DFT results

Sn₂Ge₂P₂IBr, two-dimensional crystal / GGA-PBEsol (remark: doubtful) / VBM depth below vacuum 5.25 eV
Mo₄AlCP₂ (P3̄m1) / LDA / density of electronic states g(E) within roughly 0.2 eV on either side of the Fermi level 0.796 states/eV per atom
B20 RuSi, +3% biaxial strain in the (001) plane, other dimensions held / GGA-PBEsol (remark: without LO-TO splitting) / ω_max(Γ) 421 1/cm
Sn₄S₅Te₂Se, two-dimensional crystal, +1% biaxial strain in its plane / GGA-PBE / avg. NN distance rNN 2.677 Å / geometric thickness (center to center of the outermost atoms) 3.542 Å / shortest bond length from S to its first coordination sphere 2.594 Å / maximum first-shell bond length around sulfur 2.666 Å
InGa₃Se₃S (P3m1), +1% biaxial strain in the (0001) plane / r²SCAN+D3(BJ) / lattice parameter along the a axis 3.808 Å / lattice constant c 16.06 Å / density 4.882 g/cm^3 / avg. NN distance rNN 2.476 Å / shortest bond length from Ga to its first coordination sphere 2.403 Å / maximum first-shell bond length around gallium 2.614 Å
Ru₂FeSn (Fm3̄m), +2.4% biaxial strain in the (001) plane / SevenNet-l3i5 (machine-learned potential) / average volume per atom 14.9 Å³ per atom [observed: unstrained Ru2FeSn (Fm-3m): volume 14.91 Å³/atom (diffraction)]
Ga₂Al₃P₂As₃ (Imm2), -1% biaxial strain in the (100) plane / GGA-PBE / lattice parameter along the a axis 4.015 Å / b-axis lattice constant 19.75 Å / lattice constant c 5.586 Å / density 3.802 g/cm^3 / avg. NN distance rNN 2.406 Å / shortest bond length from As to its first coordination sphere 2.456 Å
CSiO₄ (F222) / GGA-PBE / formation energy from the elements -1.73 eV/atom
Ta₃NbO₁₀ (Pm), +1.5% shear strain between [100] and [001] / GGA-PBE (remark: doubtful: the differences between the cells may be largely numerical noise or rounding) / electron effective mass 0.65 m_0
BaCaTi₂O₆ (Fm3̄m), +3% biaxial strain in the (110) plane / PET-OMAD-S (machine-learned potential) / average volume per atom 12.5 Å³ per atom
rock-salt VN (Fm3̄m) / LDA / average volume per atom 8.3 Å³ per atom [observed: volume 8.82 Å³/atom (293 K, diffraction)]
Mg₂ZnO₃ (P3m1), -1.6% biaxial strain in the (0001) plane / GGA-PBEsol / electron effective mass 0.29 m_0